DFT results

Ba2H3NO6 (space group P-62m), +3.6% biaxial strain in the (0001) plane | SevenNet-0 (machine-learned potential) | energy relative to the unstrained cell: 10.22 meV/atom | mean in-plane stress, positive in tension: 3.076 GPa
CdMnAsCl (space group R3m), under biaxial strain of +2% in the (10-10) plane | PBE (remark: not the ground state) | net moment: 1.15 μB per atom
CdHgBe3Se5 (space group Imm2), +2.4% uniaxial strain along [100], other dimensions held | vdW-DF2 | hole mass (harmonic mean over directions): 0.315 m_e
MoVS4 (space group P-6m2) | rev-vdW-DF2 | lattice constant a: 3.164 Å | lattice constant c: 12.07 Å | density: 4.365 g/cm³ | mean distance to the nearest neighbour: 2.380 Å | shortest distance from Mo to its first shell of neighbours: 2.407 Å | longest distance from Mo to its first shell of neighbours: 2.407 Å
ZrN (space group Fm-3m), lattice fixed to that of TiN | r²SCAN (remark: without LO-TO splitting) | top optical phonon: 725 cm⁻¹
CsCl-type CoSi (space group Pm-3m) | r²SCAN | net moment: 0.46 μB per atom
LiBiTiSnO6 (space group R3) | PBE | mean electron mass: 4.15 electron masses
Cr2CoP3 (space group Pm) | PBE | net moment: 0.08 μB per atom
GeNBr, sheet, on the lattice of SnNBr | PBE | mean distance to the nearest neighbour: 2.305 Å | height between the outermost atoms: 5.471 Å | mean distance from the Ge site to its 4 nearest neighbours: 2.128 Å
ordered Hf0.5Zr0.5Cl4 (space group P2), under biaxial strain of +1% in the (100) plane | LDA | mean electron mass: 2.89 electron masses
wurtzite Si0.5Ge0.5, under biaxial strain of +1.2% in the (0001) plane | Tersoff (force field) (remark: without LO-TO splitting) | top optical phonon: 441 cm⁻¹ [measured: Si0.5Ge0.5 (diamond-type random alloy, Fd-3m): highest zone-centre phonon 490 cm⁻¹ (film, 300 K, Raman scattering)]
PdPb2 (space group I4/mcm), -1.5% strain applied along the [001] axis | PET-OMat-S (machine-learned potential) | volume: 24.4 Å³ per atom [measured: unstrained PdPb2 (I4/mcm): volume 22.95 Å³/atom (diffraction)]
La2FeAlO6 (space group P4/mmm) | r2SCAN+rVV10 | density of states within about 0.2 eV of the Fermi level: 0.236 states/eV per atom | spin polarisation near the Fermi level: -53.75 %
BPO4 (space group I222) | LDA | calculated band gap: 5.82 eV
ordered WS0.5Se1.5 (space group P-3m1), under 0.5 GPa | PET-OMat-S+D3(BJ) (machine-learned potential) | volume: 19.2 Å³ per atom
Hf2InC MAX phase | PET-MAD-S 1.6 (machine-learned potential) | volume: 17.5 Å³ per atom
NiClBr, 2D sheet | PBE | net moment: 0.67 μB per atom
CdCoO2 (space group P-4m2) | PBEsol (remark: not the ground state) | elastic constant C12: 115.6 GPa | elastic constant C13: 117.5 GPa | elastic constant C33: 120.2 GPa | elastic constant C44: 17.58 GPa | largest spin moment on one atom: 2.525 μB | Poisson's ratio (Hill average): 0.437
LaYIn2O6 (space group P3m1) | LAK | volume: 14.0 Å³ per atom
Hg2CdTe3 (space group C2), under biaxial strain of -1.2% in the (001) plane | LDA | energy relative to the unstrained cell: 1.272 meV/atom | mean in-plane stress, positive in tension: -0.592 GPa
PbClBr (space group P4/nmm) | PBE | lowest optical phonon at the zone centre (negative if imaginary): 13.96 cm⁻¹ | mean electronic relative permittivity: 5.022 | long-wavelength refractive index (mean over directions): 2.241
Sr2PdO3 (space group Immm), under biaxial strain of +1.2% in the (001) plane | r²SCAN | volume: 15.4 Å³ per atom [measured: unstrained Sr2PdO3 (Immm): volume 15.05 Å³/atom (diffraction)]
Ge2Ga2Te5 (space group P-3m1), +3% biaxial strain in the (0001) plane | rev-vdW-DF2 | mean in-plane stress, positive in tension: 1.748 GPa
NaLiTaNbO6 (space group R3), under biaxial strain of -1.5% in the (11-20) plane | PBE | lattice constant c: 13.74 Å | density: 5.773 g/cm³ | mean distance to the nearest neighbour: 1.972 Å | shortest distance from Li to its first shell of neighbours: 2.178 Å | longest distance from Li to its first shell of neighbours: 2.340 Å | strain normal to the (11-20) plane: 0.901 %
ZrSnS3Se (space group P3m1), under biaxial strain of -2.4% in the (0001) plane | PBE+D3(BJ) | energy relative to the unstrained cell: 13.14 meV/atom | mean in-plane stress, positive in tension: -3.917 GPa
cubic perovskite SrRuO3 | PBE (remark: without LO-TO splitting) | top optical phonon: 560 cm⁻¹
Bi2MnAlO6 (space group P4/mmm), under 8 GPa | PET-OMat-S (machine-learned potential) | volume: 11.0 Å³ per atom
BiSb3Se2Te3S (space group Cm), +2.4% shear strain between [010] and [100] | MACE-MPA-0+D3(BJ) (machine-learned potential) | energy relative to the unstrained cell: 1.083 meV/atom | shear stress: 0.487 GPa
cubic Na3SbS4 | r²SCAN | lattice constant a: 7.165 Å | density: 2.880 g/cm³ | mean distance to the nearest neighbour: 2.569 Å [measured: a = 7.191 Å (cubic)]
AlCu (space group Pm-3m) | AM05 | volume: 12.9 Å³ per atom [measured: AlCu (C2/m): volume 14.03 Å³/atom (diffraction)]
BaSrZr2O6 (space group P4/mmm) | PBEsol | calculated smallest direct gap: 3.442 eV
ZrHfO4 (space group I-4m2), on the lattice of ZrTiO4 | LDA (VWN) | calculated band gap: 4.05 eV